Crystal  Space group  Case  Method  Remark  Result  experiment
pyrochlore Sc<sub>2</sub>Si<sub>2</sub>O<sub>7</sub>  -  at 6 GPa  r2SCAN  -  calculated band gap 4.40 eV  -
GeSiO<sub>4</sub>  #109  +1% uniaxial strain along [110], other dimensions held  revPBE+D3(BJ)  -  conduction-band effective mass 0.33 m_0  -
Ga4SeS3  P3m1  -1.2% uniaxial strain along [1-100]  PBE+D3(BJ)  -  unit cell dimension a 3.619 Å; unit-cell edge length c 15.62 Å; calculated density 4.225 g/cm³; ⟨d<sub>NN</sub>⟩ 2.378 Å; shortest center-to-vertex distance in the Se coordination polyhedron 2.440 Å; maximum distance from Se to its first-shell neighbors 2.445 Å  -
CrSi<sub>2</sub>  #225  -  PW91  -  DOS near E<sub>F</sub> (about ±0.2 eV) 0.869 states/eV per atom; mean Fermi speed 4.004 10⁵ m/s; degree of spin polarisation around E<sub>F</sub> -11.39 %; largest single-site spin moment (m<sub>max</sub>) 2.327 Bohr magnetons; ΔE (vs. P6222 phase) 528.1 meV/atom  -
Ge<sub>2</sub>Sc<sub>4</sub>Se<sub>3</sub>Te<sub>5</sub>  #160  -  optB88-vdW  -  DOS near E<sub>F</sub> (about ±0.4 eV) 0.824 states/eV per atom  -
orthorhombic NiSi  #62  -  SevenNet-l3i5 (machine-learned potential)  -  atomic volume 12.2 Å3/atom  volume = 12.10 Å³/atom (diffraction)
cubic CsGeBr<sub>3</sub>  -  -  PBEsol+D3  -  calculated direct band gap 0.250 eV  -
Ca3ZnF8  Cmmm  -3.6% biaxial strain in the (100) plane, other dimensions held  PBEsol  -  conduction-band effective mass 0.58 m_0  -
tr3-CaSi<sub>2</sub>  -  -2.4% biaxial strain in the (0001) plane  PBEsol  -  unit cell dimension a 3.718 Å; unit-cell edge length c 15.82 Å; calculated density 2.532 g/cm³; ⟨d<sub>NN</sub>⟩ 2.587 Å; shortest center-to-vertex distance in the Si coordination polyhedron 2.364 Å; maximum distance from Si to its first-shell neighbors 2.364 Å  unstrained CaSi2 (3-layer polytype, R-3m): a = 3.825, c = 15.882 Å (powder X-ray diffraction); unstrained CaSi2 (C12, R-3m): density = 2.5 g/cm³
SnPbCs<sub>2</sub>Cl<sub>6</sub>  #123  +1.5% shear strain between [110] and [001]  vdW-DF-cx  doubtful: the result may have an error that comes from the set-up or the analysis  conduction-band effective mass 0.26 m_0  -
RhMnSb<sub>6</sub>  #12  -  r2SCAN  -  DOS near E<sub>F</sub> (about ±0.4 eV) 0.342 states/eV per atom; degree of spin polarisation around E<sub>F</sub> -73.03 %; largest single-site spin moment (m<sub>max</sub>) 2.545 Bohr magnetons  -
Ta<sub>2</sub>O<sub>5</sub>  #59  -1.5% biaxial strain in the (001) plane  PBE  -  maximum distance from O to its first-shell neighbors 2.191 Å; (001) out-of-plane strain 1.020 %  -
Ga<sub>2</sub>AuLi  #225  on the lattice of LiIrGa2  SevenNet-0 (machine-learned potential)  -  elastic tensor component C<sub>11</sub> 140.8 GPa; elastic tensor component C<sub>12</sub> 156.2 GPa; elastic tensor component C<sub>44</sub> 39.35 GPa  -
B2 CoAl  Pm-3m  at 15 GPa  PBE  -  atomic volume 10.8 Å3/atom  -
Si<sub>2</sub>CGe  #122  +0.75% biaxial strain in the (100) plane  PBEsol  -  atomic volume 15.1 Å3/atom  -
AlB<sub>2</sub>N<sub>3</sub>  #8  -  PBE  -  unit cell dimension a 13.60 Å; length of lattice vector b 2.640 Å; unit-cell edge length c 7.519 Å; calculated density 2.623 g/cm³; ⟨d<sub>NN</sub>⟩ 1.513 Å; interaxial angle β in the conventional cell 121.8 degrees  -
ZnCdS<sub>2</sub>  #156  on the lattice of CdZnSe2  PBEsol  -  min. optical phonon freq. at Γ (imag. as negative) 60.87 1/cm  -
ZnSe  #225  -  r2SCAN  -  mean Fermi speed 4.433 10⁵ m/s  -
GeBiSbS<sub>4</sub>  #119  -  PET-OMAD-S (machine-learned potential)  -  ΔH<sub>f</sub> -0.23 eV per atom  -
4H-ZnS  #186  +1% biaxial strain in the (0001) plane  Stillinger-Weber (force field)  -  energy difference ΔE with respect to the unstrained lattice 1.156 meV/atom; mean in-plane stress (negative in compression) 0.921 GPa  -
HfZrTa2Se8  P2/m  +4.5% biaxial strain in the (001) plane  r2SCAN+D3(BJ)  -  maximum distance from Zr to its first-shell neighbors 2.726 Å; (001) out-of-plane strain -2.132 %  -
Mg3ZnO4  R3m  +1% biaxial strain in the (0001) plane  rigid-ion Morse (force field)  -  energy difference ΔE with respect to the unstrained lattice 2.161 meV/atom; mean in-plane stress (negative in compression) 3.590 GPa  -
SnGe<sub>2</sub>C<sub>3</sub>  #8  -  PBEsol  -  K<sub>0</sub> 164 GPa  -
HfSSe  #11  +1.6% uniaxial strain along [001], other dimensions held  LDA  -  energy difference ΔE with respect to the unstrained lattice 1.858 meV/atom; applied uniaxial stress (σ > 0 for tension) 2.100 GPa  -
CoNaCs<sub>2</sub>F<sub>6</sub>  #225  -1% uniaxial strain along [111]  PBEsol  -  atomic volume 16.1 Å3/atom  -
NiPtK<sub>4</sub>H<sub>4</sub>  #123  -3% uniaxial strain along [110]  MACE-MPA-0+D3(BJ) (machine-learned potential)  -  atomic volume 19.2 Å3/atom  -
Zn<sub>3</sub>Cd<sub>3</sub>Mg<sub>2</sub>O<sub>8</sub>  #156  -  SevenNet-0 (machine-learned potential)  -  ΔH<sub>f</sub> -1.57 eV per atom  -
GaIn<sub>3</sub>Sb<sub>4</sub>  #160  -  PET-OMat-S (machine-learned potential)  -  atomic volume 35.0 Å3/atom  -
Al<sub>2</sub>Ga<sub>2</sub>SiO<sub>8</sub>  #8  +1.5% biaxial strain in the (001) plane, other dimensions held  LDA  -  hole effective mass (harmonic mean over directions) 3.474 m_0  -
Cu<sub>3</sub>NaS<sub>2</sub>  #12  -  r2SCAN  -  calculated direct band gap 0.754 eV  -
Ta<sub>2</sub>ScLaO<sub>8</sub>  #8  +2% uniaxial strain along [100]  MACE-MPA-0 (machine-learned potential)  -  energy difference ΔE with respect to the unstrained lattice 1.754 meV/atom; applied uniaxial stress (σ > 0 for tension) 2.021 GPa  -
PdRb<sub>2</sub>C<sub>2</sub>  #164  -  GW (G₀W₀@LDA)  -  calculated direct band gap 2.155 eV  smallest direct gap = 2.77 eV (powder, diffuse reflectance)